Simulation summary

| Formula | Symmetry | System | experiment | Theory | Remark | Result |
|---|---|---|---|---|---|---|
| C2Si3 | Imma | - | - | HSE06 | - | theoretical band gap 0.00 eV |
| VPt3 | Pmmn | - | VPt3 (Pm-3m): volume = 14.59 Å³/atom (diffraction) | PET-OMat-S (machine-learned potential) | - | volume 14.9 Å³ per atom |
| CdGa4P4S | R3m | - | - | PBEsol | - | hole mass (harmonic mean over directions) 0.231 m_e |
| Sc2BiSbSe6 | Cm | - | - | MACE-MPA-0+D3(BJ) (machine-learned potential) | - | volume 25.2 Å³ per atom |
| Ni2AuZn | P4/mmm | under an applied pressure of 7.5 GPa | - | HISS | doubtful: the cell isn't fully relaxed | volume 13.2 Å³ per atom |
| Ag2ZnSiSSe3 | Cm | - | - | GAM | - | electron effective mass 0.13 electron masses |
| H8Ni3P2O12 | P21/c | - | - | CHGNet 0.3.0 (machine-learned potential) | without LO-TO splitting | highest zone-center phonon 3035 cm⁻¹ |
| Mn2Ni2Al7 | C2/m | - | - | PET-OMat-S (machine-learned potential) | - | formation energy -0.39 eV per atom |
| TiPt7 | P-6m2 | - | - | PET-OMat-S (machine-learned potential) | - | volume 15.6 Å³ per atom |
| Cd4GeSiO8 | P2/m | - | - | PBEsol | - | hole mass (harmonic mean over directions) 2.102 m_e |
| BaSrSbBr | R3m | - | - | HSE06 | - | theoretical band gap 1.70 eV |
| ordered Zn0.5Hg0.5AsP | P1 | ordered C2 structure with 67% unlike-atom pairs | - | PBEsol | - | volume 21.4 Å³ per atom |
| Ag5Cu3 | Amm2 | under uniaxial strain of +1.6% in the [010] direction | - | PBEsol | - | volume 14.8 Å³ per atom |
| FeRh2In | P4/mmm | - | - | RPA@PBEsol | doubtful: it includes the strain energy of another functional's geometry | formation energy -0.33 eV per atom |
| Ru2TaVO8 | Imm2 | (010) plane strained biaxially by -1.2% | - | PBEsol | - | density of states within about 0.4 eV of the Fermi level 0.411 states/eV per atom; energy relative to the unstrained cell 5.891 meV/atom; mean in-plane stress, positive in tension -7.819 GPa |
| fct CoPt | - | under uniaxial strain of -0.5% in the [001] direction | unstrained CoPt (P4/mmm): a = 2.691, c = 3.684 Å (diffraction); unstrained CoPt (phase not stated): density = 15.7 g/cm³ (X-ray density) | PBEsol | - | lattice constant a 2.660 Å; lattice constant c 3.651 Å; density 16.33 g/cm³; mean distance to the nearest neighbour 2.621 Å; shortest distance from Pt to its first shell of neighbours 2.621 Å; longest distance from Pt to its first shell of neighbours 2.660 Å |